Calculated properties

Calculations on the BaCs2I4 (010) surface (C2/m) (thickness t = 5.1 Å) with HSE06 yield a CBM depth below vacuum of 1.9 eV.

With r²SCAN, we obtain for a substitutional W impurity at the Ti site (WTi) in Heusler AlCo2Ti (Fm-3m) (1 of 8 replaced) an energy of substitution of 1.2 eV.

With BLYP, we obtain for a substitutional S impurity at the Te site (STe) (site 2 of 3) in ZnCd2Te3 (Cc) (1 of 18 replaced) (remark: doubtful: it includes the strain energy of another functional's geometry) an energy of substitution of -0.3 eV.

With PBEsol, we obtain for the Fe13Si2 (100) surface (C2/m) (thickness t = 11.3 Å) an E_vac − EF of 4.4 eV.

Calculations on the (110) surface of Sc5RhIn4 (P4/mmm) (8.9 Å film) with PBEsol (remark: doubtful) yield a magnetic moment per atom of 0.0 μB per atom.

Experimentally, TiO2 (Pbcn) has a band gap of 3.18 eV (powder, nanostructure, valence-loss EELS and UV-VIS diffuse reflectance). With r²SCAN, we obtain for TiO2-II (Pbcn) a computed largest spacing between adjacent energy levels near the Fermi level of 3.086 eV and a computed ε(lowest unoccupied) − ε(highest occupied) of 3.086 eV.

With WC, we obtain for the Mg3SeTe2 (010) surface (Cc) (thickness t = 6.7 Å) (remark: doubtful: it includes the strain energy of another functional's geometry) a specific surface energy of 0.5 J/m².

With GW (G0W0@r2SCAN), we obtain for ordered Sn2HgSe0.5STe1.5 (Pm) a strong optical absorption onset E_onset at 10 μm⁻¹ of 1.386 eV, a reflectivity R(λ = 589 nm) of 50.69 %, a n at 589 nm of 4.122, an extinction coefficient at 589 nm of 2.683, a n at 193 nm of 1.330 and an extinction coefficient at 193 nm of 1.795.

With PBEsol, we obtain for the CoRu5Nb4 (110) surface (C2/m) (thickness t = 11.9 Å) an E_vac − EF of 4.2 eV.

With PBEsol, we obtain for YbBr2 (Pbca) a computed band gap Eg of 0.7 eV.

With vdW-DF3-opt2, we obtain for the RuNiCaGe2 (100) surface (I-4m2) (thickness t = 8.0 Å) (remark: doubtful: it includes the strain energy of another functional's geometry) a specific surface energy of 1.6 J/m².

Calculations on the SnZr2Mg (100) surface (I4/mmm) (thickness t = 4.3 Å) with r²SCAN yield a computed band gap Eg of 0.0 eV.